Calculations on triclinic SrZrP2O8 [P-1] with GW (G0W0 from r²SCAN) yield a computed least direct gap of 7.54 eV, a quasiparticle weight at valence top of 0.79, a quasiparticle weight at conduction bottom of 0.82, a computed band gap with spin-orbit coupling of 7.46 eV and a computed least direct gap with spin-orbit coupling of 7.54 eV.
Calculations on Ca2CrHfO6 [P21/c] with HSE06 yield a computed least direct gap of 2.55 eV and a computed band gap with spin-orbit coupling of 2.28 eV.
With HSE06, we obtain for monoclinic C12H8N2O4S2 [C2/c] a computed least direct gap of 3.16 eV and a computed band gap with spin-orbit coupling of 3.14 eV.
Calculations on orthorhombic CeTl2SbS4 [Imma] with HSE06 yield a computed least direct gap of 0.85 eV.
Measurements on LuRbS2 (R-3m) find a band gap of 4.0 eV (doped, band edge in photoluminescence excitation). Calculations on rhombohedral LuRbS2 [R-3m] with HSE06 yield a computed least direct gap of 4.12 eV and a computed band gap with spin-orbit coupling of 3.17 eV.
With HSE06, we obtain for monoclinic Zn2Ba2AsPO [Cm] a computed least direct gap of 1.56 eV and a computed band gap with spin-orbit coupling of 1.53 eV.
Calculations on triclinic C6H10N3O6PZn [P-1] with HSE06 yield a computed least direct gap of 6.01 eV and a computed band gap with spin-orbit coupling of 6.00 eV.
Calculations on Ba2CdO2Br2 [C2/m] with HSE06 yield a computed least direct gap of 4.92 eV and a computed band gap with spin-orbit coupling of 4.76 eV.
With HSE06, we obtain for triclinic V6O7F5 [P1] a computed least direct gap of 1.65 eV.
With r2SCAN, we obtain for Na3VO2S2 [Pbca] a computed least direct gap of 2.62 eV.
With r²SCAN+rVV10, we obtain for monoclinic C6H18SSi2 [C2/c] a computed least direct gap of 5.02 eV.
Calculations on monoclinic BaGeSe3 [C2/m] with HSE06 yield a computed least direct gap of 2.15 eV and a computed band gap with spin-orbit coupling of 2.10 eV.
Calculations on monoclinic DyNa2IO6 [P21/c] with HSE06 (remark: 4f levels left out) yield a computed least direct gap of 4.66 eV, a computed band gap with spin-orbit coupling of 4.64 eV and a computed least direct gap with spin-orbit coupling of 4.66 eV.
With HSE06, we obtain for monoclinic Nb2ZrZnO8 [P2] a computed least direct gap of 4.92 eV and a computed band gap with spin-orbit coupling of 4.85 eV.
With HSE06, we obtain for cubic perovskite TcSrO3 a computed least direct gap of 2.93 eV.
With HSE06, we obtain for monoclinic ScTl3Sb2Se6 [C2/m] a computed least direct gap of 1.17 eV, a computed band gap with spin-orbit coupling of 0.81 eV and a computed least direct gap with spin-orbit coupling of 0.99 eV.